First-principles data

* As5 Bi2 Ga6 In1 in Imm2, no. 44, +0.75% (001) biaxial strain: r2SCAN meta-GGA lattice constant a 4.191 Å, lattice constant b 4.222 Å, lattice constant c 41.45 Å, density 6.003 g/cm³, mean distance to the nearest neighbour 2.548 Å, shortest distance from As to its first shell of neighbours 2.497 Å
* N2 Rh1 in Pnnm, no. 58: DFT (PBEsol) density of states within about 0.2 eV of the Fermi level 0.484 states/eV per atom
* Ni3 Se4 V1 in P-42m, no. 111, +2% biaxial strain parallel to (001), zero out-of-plane strain: optB88-vdW calculated band gap 0.0 eV
* 2H-NbSe2 in P63/mmc, +2% uniaxial strain along [11-20]: HSE06+D3(BJ) volume 21 Å³/atom; vs lab value: unstrained NbSe2 (P63/mmc): volume = 21.44 Å³/atom (diffraction)
* C$_{18}$H$_{10}$Cl$_2$ in P-1, no. 2: HSE06+D3 calculated smallest direct gap 1.830 eV
* Cu4 Ti3 in I4/mmm, no. 139, +2.4% biaxial strain parallel to (001), zero out-of-plane strain: PBEsol+SOC density of states within about 0.2 eV of the Fermi level 0.538 states/eV per atom, largest spin moment on one atom 0.286 μB, largest orbital moment on one atom, in size 0.003 μB; vs lab value: unstrained Cu4 Ti3 (I4/mmm): ordered moment = 0.17 μB (single crystal, for Ti, 5 K, single-crystal neutron diffraction)
* Ca3 Ge1 O5 in P-43m, no. 215, -0.5% (001) biaxial strain: HSE06 hybrid DFT (remark: doubtful) hole mass (harmonic mean over directions) 2.039 m_e
* Mn1 Rh1 Zr2 in Immm, no. 71: DFT (PBEsol) volume 16 Å³/atom
* Hf1 In2 Rh4 Si1 in P4/mmm, no. 123: r2SCAN meta-GGA density of states within about 0.2 eV of the Fermi level 0.434 states/eV per atom, shear modulus (Hill average) 55.28 GPa, Young's modulus (Hill average) 151.5 GPa, elastic constant C11 237.9 GPa, elastic constant C12 179.7 GPa, elastic constant C13 164.8 GPa
* Ni1 Pt4 Ru1 Si4 in Amm2, no. 38, lattice fixed to that of RuPt$_4$NiGe$_4$: HSE06 hybrid DFT density of states within about 0.2 eV of the Fermi level 0.338 states/eV per atom
* ordered HgS$_{0.2}$Te$_{0.8}$ in Imm2, no. 44, +3% (010) biaxial strain: HSE06 hybrid DFT calculated band gap 0.0 eV
* Na1 Rh1 S2 in P-3m1, no. 164: HSE06 hybrid DFT calculated smallest direct gap 2.316 eV, hole mass (harmonic mean over directions) 1.541 m_e, shear modulus (Hill average) 40.98 GPa, Young's modulus (Hill average) 104.2 GPa, elastic constant C11 165.7 GPa, elastic constant C12 56.25 GPa
* Br4 S1 W1 in P-1, no. 2, at p = 0.5 GPa: HSE06+D3 calculated smallest direct gap 2.318 eV
* Co1 Cs1 S2 in Immm, no. 71, -0.75% (100) biaxial strain: r2SCAN meta-GGA longest distance from Co to its first shell of neighbours 2.219 Å, strain normal to the (100) plane 0.404 %
* SnGe2 in C2221: r2SCAN meta-GGA shear modulus (Hill average) 40.81 GPa, Young's modulus (Hill average) 96.47 GPa, Poisson's ratio (Hill average) 0.182, Vickers hardness (empirical estimate) 6.162 GPa, longitudinal speed of sound in a polycrystal 4.170 km/s
* Ge1 O2 in I4/m, no. 87: optPBE-vdW calculated smallest direct gap 3.049 eV; vs lab value: Ge1 O2 (rutile, P42/mnm): band gap = 4.68 eV
* Ag3 Au2 Mg2 Pd5 in Cm, no. 8: HSEsol density of states within about 0.4 eV of the Fermi level 0.255 states/eV per atom
* Ag2 Al3 Cu1 Y3 in P-62m, no. 189: DFT (PBEsol) formation energy -0.5 eV/atom
* Ta1 W7 in C2/m, no. 12, under uniaxial strain of +1.6% in the [100] direction, other dimensions fixed: GFN1-xTB (tight binding) energy relative to the unstrained cell 7.434 meV/atom, uniaxial stress, positive in tension 8.483 GPa
* CdSnSTe in R3m: DFT (PBEsol) volume 25 Å³/atom
* Ge1 Nb1 Ni1 in Pnma, no. 62: TM density of states within about 0.4 eV of the Fermi level 0.619 states/eV per atom
* Ag1 B1 C4 N4 in P-43m, no. 215: HSE06 hybrid DFT lattice constant a 5.783 Å, density 1.913 g/cm³, mean distance to the nearest neighbour 1.306 Å, shortest distance from B to its first shell of neighbours 1.583 Å, longest distance from B to its first shell of neighbours 1.583 Å; vs lab value: a = 5.732 Å (single crystal, single-crystal X-ray diffraction), density = 1.964 g/cm³ (cubic, X-ray density)
* Na2CdGeS4 in Pmn21: r2SCAN meta-GGA mean electron effective mass 0.29 m_e
* Cl1 La1 Nb2 Ni1 O7 in P4/mmm, no. 123: MS-PBEl (remark: doubtful: it includes the strain energy of another functional's geometry) formation energy -2.4 eV/atom